Simulation summary

PtY2Te3 in Cmcm, No. 63
functional: a learned potential, on a structure that the potential relaxed and DFT didn't
volume by a learned potential, on a structure that it relaxed and DFT didn't: 26.20 Å³ per atom
formation energy by a learned potential, on a structure that it relaxed and DFT didn't: -1.303 eV per atom
energy above rivals by a learned potential, on a structure that it relaxed and DFT didn't: 124 meV per atom

NiSiTe3 in R-3, No. 148
functional: a learned potential, on a structure that the potential relaxed and DFT didn't
volume by a learned potential, on a structure that it relaxed and DFT didn't: 24.62 Å³ per atom
formation energy by a learned potential, on a structure that it relaxed and DFT didn't: -0.142 eV per atom
energy above rivals by a learned potential, on a structure that it relaxed and DFT didn't: 77 meV per atom

Be3Mn3B4O13Br in F-43c
functional: a learned potential, on a structure that the potential relaxed and DFT didn't
volume by a learned potential, on a structure that it relaxed and DFT didn't: 9.02 Å³ per atom
formation energy by a learned potential, on a structure that it relaxed and DFT didn't: -2.497 eV per atom
energy above rivals by a learned potential, on a structure that it relaxed and DFT didn't: 68 meV per atom

AuCuS4 in P21/m, No. 11
functional: a learned potential, on a structure that the potential relaxed and DFT didn't
volume by a learned potential, on a structure that it relaxed and DFT didn't: 18.99 Å³ per atom
formation energy by a learned potential, on a structure that it relaxed and DFT didn't: -0.012 eV per atom
energy above rivals by a learned potential, on a structure that it relaxed and DFT didn't: 73 meV per atom

NbSrAs2 in R-3m, No. 166
functional: a learned potential, on a structure that the potential relaxed and DFT didn't
volume by a learned potential, on a structure that it relaxed and DFT didn't: 22.44 Å³ per atom
formation energy by a learned potential, on a structure that it relaxed and DFT didn't: -0.864 eV per atom
energy above rivals by a learned potential, on a structure that it relaxed and DFT didn't: 167 meV per atom

CuS2 in C2/m, No. 12
functional: a learned potential, on a structure that the potential relaxed and DFT didn't
volume by a learned potential, on a structure that it relaxed and DFT didn't: 16.43 Å³ per atom
formation energy by a learned potential, on a structure that it relaxed and DFT didn't: -0.141 eV per atom
energy above rivals by a learned potential, on a structure that it relaxed and DFT didn't: 31 meV per atom
lab value: CuS2 (P21): volume 15.50 Å³/atom (293 K, diffraction)

CdHf2O5 in P-1
functional: a learned potential, on a structure that the potential relaxed and DFT didn't
volume by a learned potential, on a structure that it relaxed and DFT didn't: 13.03 Å³ per atom
formation energy by a learned potential, on a structure that it relaxed and DFT didn't: -3.188 eV per atom
energy above rivals by a learned potential, on a structure that it relaxed and DFT didn't: 69 meV per atom

Sr4Ni2O7 in Cmce
functional: a learned potential, on a structure that the potential relaxed and DFT didn't
volume by a learned potential, on a structure that it relaxed and DFT didn't: 13.56 Å³ per atom
formation energy by a learned potential, on a structure that it relaxed and DFT didn't: -2.355 eV per atom
energy above rivals by a learned potential, on a structure that it relaxed and DFT didn't: 34 meV per atom

Mg2HBO4 in Ima2, No. 46
functional: a learned potential, on a structure that the potential relaxed and DFT didn't
volume by a learned potential, on a structure that it relaxed and DFT didn't: 14.44 Å³ per atom
formation energy by a learned potential, on a structure that it relaxed and DFT didn't: -2.608 eV per atom
energy above rivals by a learned potential, on a structure that it relaxed and DFT didn't: 89 meV per atom

Mo3B7O13Br in F-43c, No. 219
functional: a learned potential, on a structure that the potential relaxed and DFT didn't
volume by a learned potential, on a structure that it relaxed and DFT didn't: 9.82 Å³ per atom
formation energy by a learned potential, on a structure that it relaxed and DFT didn't: -2.111 eV per atom
energy above rivals by a learned potential, on a structure that it relaxed and DFT didn't: 211 meV per atom

ZrFeAl4 in P4/mmm
functional: a learned potential, on a structure that the potential relaxed and DFT didn't
volume by a learned potential, on a structure that it relaxed and DFT didn't: 15.29 Å³ per atom
formation energy by a learned potential, on a structure that it relaxed and DFT didn't: -0.412 eV per atom
energy above rivals by a learned potential, on a structure that it relaxed and DFT didn't: 38 meV per atom

RuWO6 in P-1
functional: a learned potential, on a structure that the potential relaxed and DFT didn't
volume by a learned potential, on a structure that it relaxed and DFT didn't: 12.05 Å³ per atom
formation energy by a learned potential, on a structure that it relaxed and DFT didn't: -1.444 eV per atom
energy above rivals by a learned potential, on a structure that it relaxed and DFT didn't: 75 meV per atom

Co8MnBaSi4 in I4/mcm, No. 140
functional: a learned potential, on a structure that the potential relaxed and DFT didn't
volume by a learned potential, on a structure that it relaxed and DFT didn't: 12.82 Å³ per atom
formation energy by a learned potential, on a structure that it relaxed and DFT didn't: -0.279 eV per atom
energy above rivals by a learned potential, on a structure that it relaxed and DFT didn't: 120 meV per atom

RhSbSe2 in P21/c, No. 14
functional: a learned potential, on a structure that the potential relaxed and DFT didn't
volume by a learned potential, on a structure that it relaxed and DFT didn't: 21.88 Å³ per atom
formation energy by a learned potential, on a structure that it relaxed and DFT didn't: -0.440 eV per atom
energy above rivals by a learned potential, on a structure that it relaxed and DFT didn't: 109 meV per atom

InTe in P63/mmc, No. 194
functional: a learned potential, on a structure that the potential relaxed and DFT didn't
volume by a learned potential, on a structure that it relaxed and DFT didn't: 34.75 Å³ per atom
formation energy by a learned potential, on a structure that it relaxed and DFT didn't: -0.415 eV per atom
energy above rivals by a learned potential, on a structure that it relaxed and DFT didn't: -31 meV per atom
lab value: InTe (Fm-3m): volume 29.22 Å³/atom (diffraction); InTe (I4/mcm): formation enthalpy -71.2 kJ/mol (298.15 K, direct synthesis in a calorimetric bomb)

Co5Nb3Sb4 in R3m, No. 160
functional: a learned potential, on a structure that the potential relaxed and DFT didn't
volume by a learned potential, on a structure that it relaxed and DFT didn't: 17.38 Å³ per atom
formation energy by a learned potential, on a structure that it relaxed and DFT didn't: -0.220 eV per atom
energy above rivals by a learned potential, on a structure that it relaxed and DFT didn't: 130 meV per atom

Ag2S2O7 in P1, No. 1
functional: a learned potential, on a structure that the potential relaxed and DFT didn't
volume by a learned potential, on a structure that it relaxed and DFT didn't: 13.45 Å³ per atom
formation energy by a learned potential, on a structure that it relaxed and DFT didn't: -1.156 eV per atom
energy above rivals by a learned potential, on a structure that it relaxed and DFT didn't: 20 meV per atom

ScSi in P63/mmc, No. 194
functional: a learned potential, on a structure that the potential relaxed and DFT didn't
volume by a learned potential, on a structure that it relaxed and DFT didn't: 19.88 Å³ per atom
formation energy by a learned potential, on a structure that it relaxed and DFT didn't: -0.626 eV per atom
energy above rivals by a learned potential, on a structure that it relaxed and DFT didn't: 195 meV per atom

NaLi3Hg2O4 in Cm
functional: a learned potential, on a structure that the potential relaxed and DFT didn't
volume by a learned potential, on a structure that it relaxed and DFT didn't: 15.65 Å³ per atom
formation energy by a learned potential, on a structure that it relaxed and DFT didn't: -1.420 eV per atom
energy above rivals by a learned potential, on a structure that it relaxed and DFT didn't: 49 meV per atom

ZrCo2Ge in P63/mmc, No. 194
functional: a learned potential, on a structure that the potential relaxed and DFT didn't
volume by a learned potential, on a structure that it relaxed and DFT didn't: 14.08 Å³ per atom
formation energy by a learned potential, on a structure that it relaxed and DFT didn't: -0.458 eV per atom
energy above rivals by a learned potential, on a structure that it relaxed and DFT didn't: 106 meV per atom

Si3O4N2H2 in C2/c, No. 15
functional: a learned potential, on a structure that the potential relaxed and DFT didn't
volume by a learned potential, on a structure that it relaxed and DFT didn't: 11.03 Å³ per atom
formation energy by a learned potential, on a structure that it relaxed and DFT didn't: -2.065 eV per atom
energy above rivals by a learned potential, on a structure that it relaxed and DFT didn't: 19 meV per atom

AlFeTi4 in P3m1, No. 156
functional: a learned potential, on a structure that the potential relaxed and DFT didn't
volume by a learned potential, on a structure that it relaxed and DFT didn't: 15.48 Å³ per atom
formation energy by a learned potential, on a structure that it relaxed and DFT didn't: -0.099 eV per atom
energy above rivals by a learned potential, on a structure that it relaxed and DFT didn't: 183 meV per atom

LiKC2 in P4/mmm, No. 123
functional: a learned potential, on a structure that the potential relaxed and DFT didn't
volume by a learned potential, on a structure that it relaxed and DFT didn't: 23.74 Å³ per atom
formation energy by a learned potential, on a structure that it relaxed and DFT didn't: 0.092 eV per atom
energy above rivals by a learned potential, on a structure that it relaxed and DFT didn't: 170 meV per atom

MnHf2N2 in P4/nmm
functional: a learned potential, on a structure that the potential relaxed and DFT didn't
volume by a learned potential, on a structure that it relaxed and DFT didn't: 11.99 Å³ per atom
formation energy by a learned potential, on a structure that it relaxed and DFT didn't: -1.455 eV per atom
energy above rivals by a learned potential, on a structure that it relaxed and DFT didn't: 70 meV per atom

SiONH in P-62c, No. 190
functional: a learned potential, on a structure that the potential relaxed and DFT didn't
volume by a learned potential, on a structure that it relaxed and DFT didn't: 12.48 Å³ per atom
formation energy by a learned potential, on a structure that it relaxed and DFT didn't: -1.641 eV per atom
energy above rivals by a learned potential, on a structure that it relaxed and DFT didn't: 29 meV per atom

In2F in P-3m1, No. 164
functional: a learned potential, on a structure that the potential relaxed and DFT didn't
volume by a learned potential, on a structure that it relaxed and DFT didn't: 20.04 Å³ per atom
formation energy by a learned potential, on a structure that it relaxed and DFT didn't: -0.975 eV per atom
energy above rivals by a learned potential, on a structure that it relaxed and DFT didn't: 247 meV per atom

MgSiB2O6 in R-3, No. 148
functional: a learned potential, on a structure that the potential relaxed and DFT didn't
volume by a learned potential, on a structure that it relaxed and DFT didn't: 8.07 Å³ per atom
formation energy by a learned potential, on a structure that it relaxed and DFT didn't: -2.933 eV per atom
energy above rivals by a learned potential, on a structure that it relaxed and DFT didn't: 55 meV per atom

AgLi5Sb2O8 in P2, No. 3
functional: a learned potential, on a structure that the potential relaxed and DFT didn't
volume by a learned potential, on a structure that it relaxed and DFT didn't: 10.20 Å³ per atom
formation energy by a learned potential, on a structure that it relaxed and DFT didn't: -1.857 eV per atom
energy above rivals by a learned potential, on a structure that it relaxed and DFT didn't: 52 meV per atom

FeSc4Si in P4/nmm, No. 129
functional: a learned potential, on a structure that the potential relaxed and DFT didn't
volume by a learned potential, on a structure that it relaxed and DFT didn't: 20.21 Å³ per atom
formation energy by a learned potential, on a structure that it relaxed and DFT didn't: -0.244 eV per atom
energy above rivals by a learned potential, on a structure that it relaxed and DFT didn't: 157 meV per atom

SnCaGe2Se3S in Pmmm, No. 47
functional: a learned potential, on a structure that the potential relaxed and DFT didn't
volume by a learned potential, on a structure that it relaxed and DFT didn't: 23.39 Å³ per atom
formation energy by a learned potential, on a structure that it relaxed and DFT didn't: -0.770 eV per atom
energy above rivals by a learned potential, on a structure that it relaxed and DFT didn't: 102 meV per atom

Al2Se3 in R-3c
functional: a learned potential, on a structure that the potential relaxed and DFT didn't
volume by a learned potential, on a structure that it relaxed and DFT didn't: 20.02 Å³ per atom
formation energy by a learned potential, on a structure that it relaxed and DFT didn't: -1.003 eV per atom
energy above rivals by a learned potential, on a structure that it relaxed and DFT didn't: 59 meV per atom
lab value: Al2Se3 (Cc): volume 24.63 Å³/atom (diffraction); Al2Se3 (phase not stated): formation enthalpy -129 kcal/mol (298 K)

Al2Te3 in P1, No. 1
functional: a learned potential, on a structure that the potential relaxed and DFT didn't
volume by a learned potential, on a structure that it relaxed and DFT didn't: 31.19 Å³ per atom
formation energy by a learned potential, on a structure that it relaxed and DFT didn't: -0.530 eV per atom
energy above rivals by a learned potential, on a structure that it relaxed and DFT didn't: 37 meV per atom
lab value: Al2Te3 (phase not stated): formation enthalpy -78 kcal/mol, or -0.676 eV/atom (298 K, combustion microbomb calorimetry)